HSE predicts that ordered Hf0.5Ti0.5NiW [Imm2, no. 44] has a near-Fermi-level density of states (DOS, window half-width ≈ 0.2 eV) of 0.522 states/eV per atom.
optB88-vdW gives CdSiN2 [I-42d] (-1.2% biaxial strain in the (001) plane) a V/N of 12.0 A^3/atom.
BEEF-vdW gives W3TiRh2 [Fmm2] a computed energy gap of 0.00 eV.
r²SCAN predicts that ZrRhNiGa [F-43m] has a formation enthalpy of -0.68 eV per atom.
HISS predicts that Cs2TeCl4Br2 [I4/mmm, no. 139] has a frequency of the lowest Γ-point optical mode (negative values denote imaginary frequencies) of 24.12 1/cm.
MACE-MPA-0 (machine-learned potential) predicts that Gd4O4SeS [C2/m, no. 12] has a bulk modulus B of 110 GPa.
mBEEF gives Al3RhZr3Ge2 [P-62m, no. 189] a formation enthalpy of -0.82 eV per atom.
r²SCAN predicts that Pb2RbCsSTe2 [Cm, no. 8] (+5.4% shear strain between [001] and [010]) has a nearest-neighbor distance averaged over all atoms of 3.059 Å, a shortest center-to-vertex distance in the S coordination polyhedron of 2.714 Å and a maximum first-shell bond length around sulfur of 2.716 Å.
HSE gives Ba4CaS5 [R-3m] a formation enthalpy of -2.29 eV per atom.
TM gives ScGd3O [Pm-3m, no. 221] (remark: not the ground state) a near-Fermi-level density of states (DOS, window half-width ≈ 0.2 eV) of 0.987 states/eV per atom, a spin polarization ratio near the Fermi energy of -27.54 % and a max. atomic spin moment ms of 6.887 μ_B.
HSE predicts that Rh2O3(II)-type gallium oxide (+1% uniaxial strain along [001]) (remark: without LO-TO splitting) has a maximum zone-center phonon frequency (no LO-TO splitting) of 729 1/cm. Measurements on unstrained Ga2O3 (monoclinic beta, C2/m) find a highest zone-centre phonon of 766.9 cm⁻¹ (single crystal, 293 K, polarized micro-Raman).
r²SCAN gives TaZrN2 [P-3m1, no. 164] a V/N of 11.6 A^3/atom.